First-principles data

Within r2SCAN, B19 TiAu (Pmma, No. 51) (remark: doubtful) is found to have an incompressibility of 146 GPa.
Within HSE06, L12 Pt₃Ag (remark: doubtful: it includes the strain energy of another functional's geometry) is found to have a heat of formation of -0.01 eV atom⁻¹.
V₂Rh (C2/m, No. 12) was studied in PBEsol, where its average volume per atom equals 13.1 Å3/atom.
SrCaMgGa₇ (P4̄m2, No. 115) (superlattice with 2/2 periodicity) was studied in PBEsol, where its density of states within about 0.4 eV of the Fermi energy equals 0.250 states/eV per atom.
Within PBEsol, MgPd₃ (Pmmn, No. 59) is found to have a heat of formation of -0.45 eV atom⁻¹.
NiPdAl (P4/mbm, No. 127) (superlattice with 1/1 periodicity) was studied in PBEsol+DMFT, where its largest persistent d-electron local moment in the paramagnet equals 0.123 Bohr magnetons, its max. instantaneous d moment equals 0.972 Bohr magnetons and its QP mass enhancement equals 1.395.
LuScCu₂Si₂ (P3̄m1, No. 164) (superlattice with 1/1 periodicity) was studied in SevenNet-0 (machine-learned potential), where its average volume per atom equals 16.7 Å3/atom.
Within HSE06, Pt2Pd2Ni2AlGa (Pmmm) (2 + 2 superlattice) (remark: doubtful: the cell isn't fully relaxed) is found to have a magnetic moment of 0.23 μB/atom.
hexagonal close-packed elemental tin was studied in r2SCAN, where its average volume per atom equals 27.0 Å3/atom. As measured, Sn (I41/amd) has a volume of 27.05 Å³/atom (diffraction).
Within PET-MAD-S 1.6 (machine-learned potential), Ti₄WRu₃ (P4/mmm, No. 123) is found to have a Voigt–Reuss–Hill shear modulus of 84.72 GPa, a Young's modulus (Voigt–Reuss–Hill average) of 217.8 GPa, a c11 of 332.5 GPa, a c12 of 96.98 GPa, a c13 of 78.06 GPa and a c33 of 352.7 GPa.
Within HISS, MnCu4ZnInGa (P4mm) (2 + 2 superlattice) is found to have a magnetic moment of 0.54 μB/atom.
Within r2SCAN, ZnCd5SeSTe4 (P3m1) (2 + 2 superlattice) is found to have an average volume per atom of 31.3 Å3/atom.